Computed values

Mn in Im-3m / HSE06 hybrid DFT / theoretical VBM–CBM gap: 0.00 eV; vs lab value: Mn (phase not stated): band gap = 0 eV (a metal, no gap)
TaFe2Pt in P4/mmm / vdW-DF / theoretical VBM–CBM gap: 0.00 eV
SnHgSe2, sheet, two layers, parallel, Se over a hollow / r2SCAN+D3(BJ) / theoretical VBM–CBM gap: 0.00 eV
Sc₂CoNiZn₂ in #51, superlattice period 1 + 1 / r2SCAN meta-GGA / theoretical VBM–CBM gap: 0.00 eV
VPdIr₄ in #12 / DFT-LDA / theoretical VBM–CBM gap: 0.00 eV
Y₂Hf₄C₃N₃ in #10, superlattice period 1 + 1 / HSE06 hybrid DFT / theoretical VBM–CBM gap: 0.00 eV
In₂GaAlSb₂As₂ in #8, superlattice period 4 + 4 / LAK / theoretical VBM–CBM gap: 0.41 eV
TaPtSe₄ in #164, superlattice period 1 + 1 / DFT-LDA / theoretical VBM–CBM gap: 0.00 eV
Zr₂TaSb in #123 / DFT (PBEsol) / theoretical VBM–CBM gap: 0.00 eV
Sc₂AuTl in #123 / r2SCAN meta-GGA / theoretical VBM–CBM gap: 0.00 eV
AuSn₄Sb in #166 / HSE06 hybrid DFT / theoretical VBM–CBM gap: 0.00 eV
ZrSnSi₂O₈ in #82, superlattice period 1 + 1 / DD-RSH-CAM / theoretical VBM–CBM gap: 6.04 eV
AlB2-type zirconium diboride / DFT (PBEsol) / theoretical VBM–CBM gap: 0.00 eV
CuCNS in #186 / WC / theoretical VBM–CBM gap: 2.14 eV; vs lab value: band gap = 3.6 eV
Mn₄Al₂InGa in #123, superlattice period 1 + 1 / DFT (PBEsol) / theoretical VBM–CBM gap: 0.00 eV
InGaSSe₂, nanosheet, parallel bilayer, Se-on-Se stacking / r2SCAN+D3(BJ) / theoretical VBM–CBM gap: 0.00 eV
BiSbTe₂Se₂ in #12, superlattice period 2 + 2 / B1WC / theoretical VBM–CBM gap: 1.08 eV
PtGeO in #29 / DD-RSH-CAM / theoretical VBM–CBM gap: 1.73 eV
LaScAg₂Cd₂P₄ in #156, superlattice period 1 + 1 / WC / theoretical VBM–CBM gap: 0.49 eV
Mo₂CoNi in #25 / DFT (PBEsol) / theoretical VBM–CBM gap: 0.00 eV
WNiRh in #38, superlattice period 1 + 1 / DFT (PBEsol) / theoretical VBM–CBM gap: 0.00 eV
Pd₂Pt₂CoNi in #99, superlattice period 1 + 1 / HSE06 hybrid DFT / theoretical VBM–CBM gap: 0.00 eV
ZrMnCoSn in #216 / HSE06 hybrid DFT (remark: doubtful: the cells may be in different spin or electronic states, so their differences needn't come from the stated change) / theoretical VBM–CBM gap: 1.00 eV
Nb₃Zn in #223 / HSE06 hybrid DFT / theoretical VBM–CBM gap: 0.00 eV
tetragonal lead titanate / HSE06 hybrid DFT / theoretical VBM–CBM gap: 3.16 eV
CsTbS2 in R-3m / HSE06 hybrid DFT / theoretical VBM–CBM gap: 2.86 eV
ordered Sr₀.₅Ca₀.₅F₂ in #123, superlattice period 1 + 1 / DFT-LDA / theoretical VBM–CBM gap: 6.98 eV
MnCdSe₂ in #187, superlattice period 4 + 4 / TASK (remark: not the ground state; doubtful: so small a gap may close between the k-points) / theoretical VBM–CBM gap: 0.10 eV
MgIrRuCoC in #25, superlattice period 2 + 2 / HSE06 hybrid DFT / theoretical VBM–CBM gap: 0.00 eV
BaPtInGe₂ in #107 / HSE06 hybrid DFT / theoretical VBM–CBM gap: 0.00 eV
IrGaSi in #10, superlattice period 1 + 1 / vdW-DF-C09 / theoretical VBM–CBM gap: 0.00 eV
Cs2Cd2PBi in P4mm / HSE06 hybrid DFT / theoretical VBM–CBM gap: 0.34 eV